We ran HSE on Cu₂In₂Se₃S in C2 and found that its lattice thermal conductivity in its best direction at 300 K by the Boltzmann equation in HSE06 is 5.90 W/(m K).
When BaCdGeSe₄ in Ama2 is calculated with r2SCAN+rVV10, the formation energy is -1.09 eV per atom.
Experiment gives Bi1.5In0.5Se3 (alloy, R-3m) a band gap of 0.6 eV (film, optical). When Bi3InSe6 in P21/m is calculated with HSE, the calculated band gap is 1.19 eV.
We ran r2SCANh on Be₂Sn₂SbP₃ in C2 and found that its calculated least direct gap is 1.25 eV, its density is 4.52 g/cm³ and its energy above competing phases is 51 meV/atom.
When Fe₂Ni₃ in I4/mmm is calculated with r²SCAN, the density is 8.69 g/cm³, the energy above competing phases is 31 meV/atom, the cohesive energy is 4.73 eV/atom and the states at Fermi level is 0.62 per eV per atom.
We ran r²SCAN on KPd₂Pb₂ in C2/m and found that its density is 8.29 g/cm³, its energy above competing phases is 23 meV/atom, its cohesive energy is 3.25 eV/atom and its states at Fermi level is 0.36 per eV per atom.
When Sn3S in Pmm2 is calculated with HSE, the calculated band gap is 0.00 eV.
When Li7TaO6 in R3 is calculated with HSE, the electronic permittivity is 3.12, the lowest optical vibration at Γ is 185 cm⁻¹ and the highest vibration at Γ, with the longitudinal shift is 804 cm⁻¹.
When orthorhombic distrontium silicide (gap: G0W0) is calculated with MPB, on r2SCAN with the gap of G0W0 from r2SCAN (remark: the shortest wavelength that was tried), the shortest wavelength at which a waveguide's dispersion is anomalous is 1474 nm.
When SrI₄ in P1̄ (temperature: 300) is calculated with Boltzmann equation in PET-MAD, on a structure that the potential relaxed and DFT didn't, the mean lattice thermal conductivity at 300 K by the Boltzmann equation in a learned potential is 0.432 W/(m K), the lattice thermal conductivity in its best direction at 300 K by the Boltzmann equation in a learned potential is 0.63 W/(m K), the lattice thermal conductivity in its worst direction at 300 K by the Boltzmann equation in a learned potential is 0.26 W/(m K), the ratio of the best direction's lattice thermal conductivity to the worst's at 300 K by the Boltzmann equation in a learned potential is 2.47, the mean lattice thermal conductivity with one isotope of each element at 300 K by the Boltzmann equation in a learned potential is 0.43 W/(m K) and the mean width of the phonons, as a share of their frequency, at 300 K by the Boltzmann equation in a learned potential is 4.78 %.
When TlIBr in Pnna (wavelength: 355, thickness: 2000, diameter: 50, bias: 3, gap: HSE06, bands: semilocal) is calculated with AMSET (on r2SCAN's bands), the mobility of electrons in the photodiode is 12.4 cm²/(V s) and the mobility of holes in the photodiode is 0.6 cm²/(V s).
We ran Boltzmann equation in r2SCAN, with Ba's mass set to 87.6 on BaZn2BeO4 in I-42m (temperature: 300, grain: 20, mass of: Ba, mass: 87.6) and found that its mean lattice thermal conductivity in grains of 20 nm at 300 K by the Boltzmann equation in r2SCAN, with one element's mass changed is 2.65 W/(m K).
We ran r²SCAN on Ga₂SiSe in I4̄2d and found that its lattice thermal conductivity in its best direction at 300 K by the Boltzmann equation in r2SCAN is 11.82 W/(m K).
When Mg2HgTe3 in Cc is calculated with r2SCAN with the gap of HSE06, with independent particles, the highest principal refractive index at 1550 nm is 2.62.
When Ag2HgCl5 in C2/c is calculated with HSE, the calculated least direct gap is 0.88 eV.
We ran perturbation theory (r2SCAN) on Zn₂InPN₄ in Pmn2₁ and found that its electronic permittivity, as AMSET was given it is 5.4.
We ran r2SCAN+U on Cu2NiSiO5 in C2/m and found that its lowest optical vibration at Γ is 107 cm⁻¹.
We ran r²SCAN on ScCu₂Si₂ in I4/mmm and found that its volume is 14.5 Å³ per atom.
When K₂TlGdI₆ in R3 is calculated with r2SCAN+rVV10 (remark: the magnetic order is undecided), the magnetic moment is 0.70 μB per atom.
When AgZnInS3 in Cm is calculated with r2SCAN+rVV10, the lattice thermal conductivity along a at 300 K by the Boltzmann equation in r2SCAN is 1.74 W/(m K), the lattice thermal conductivity along b at 300 K by the Boltzmann equation in r2SCAN is 2.51 W/(m K), the lattice thermal conductivity along c at 300 K by the Boltzmann equation in r2SCAN is 1.66 W/(m K), the free path beyond which half of the heat is carried at 300 K by the Boltzmann equation in r2SCAN is 23.8 nm, the mean lattice thermal conductivity with one isotope of each element at 300 K by the Boltzmann equation in r2SCAN is 2.03 W/(m K) and the share of the heat-carrying phonons' scattering that is by four-phonon collisions at 300 K by the Boltzmann equation in r2SCAN is 36.6 %.
When Cr2TiS4 in C2/m is calculated with r²SCAN (remark: the magnetic order is undecided), the magnetic moment is 1.14 μB per atom.
We ran HSE on Bi₇Ti₄NbO₂₁ in C2 and found that its calculated band gap is 3.80 eV.
Experimentally, Mg2SiO4 (Pnma) has a size of the birefringence of 0.035 (forsterite, at 589 nm, gamma minus alpha) and a refractive index of 1.66 (forsterite, at 589 nm). We ran r2SCANh, of the electrons alone, at long wavelengths on forsterite (dimagnesium silicate) and found that its birefringence is 0.030 and its refractive index is 1.635.
We ran r²SCAN on Zr₆N in P3̄1m and found that its shear modulus is 57 GPa and its Young's modulus is 145 GPa.
When the (10-17) surface of Sc5Sb4Se in R-3m is calculated with r2SCAN+rVV10, the surface energy is 0.83 J/m².
When Ba₂Zn₂Sb₂O in P6₃/mmc (temperature: 600, bands: hse06, carriers: holes, doping: 19) is calculated with perturbation theory (r2SCAN), the electronic permittivity, as AMSET was given it is 10.6.
We ran DD-RSH-CAM with spin-orbit coupling on Ra₂Y₂O₅ in Pbam and found that its calculated band gap is 5.31 eV.
We ran r2SCAN+DMFT at 600 K with J = 1.3 eV and a fixed double counting, paramagnetic, with an assumed rate for phonons on Nd₂Fe₁₂P₇ in P6̄ (j: 1.3, double counting: fixed, bands: r2scan, kelvin: 600) and found that its paramagnet's resistivity at 600 K by DMFT is 207 μΩ cm and its paramagnet's Seebeck coefficient at 600 K by DMFT is 8 μV/K.
When indium orthovanadate-I is calculated with r2SCAN, on the structure from HSE06, of the electrons alone, at long wavelengths, the refractive index in r2SCAN is 1.951 and the birefringence in r2SCAN is 0.015.
When a (211)-oriented Y₃Sb₅O₁₂ surface in I4̄3m is calculated with r²SCAN (remark: may be polar), the surface energy is 0.93 J/m².
When SnGeO₃ in R3̄ is calculated with HSE06+D3, the volume is 14.2 Å³ per atom.
In the lab, MnAl (τ (L1_0), P4/mmm) shows a density of 5.2 g/cm³. When L10 manganese aluminum is calculated with r²SCAN, the density is 4.90 g/cm³, the energy above competing phases is -66 meV/atom, the cohesive energy is 3.73 eV/atom and the states at Fermi level is 0.36 per eV per atom.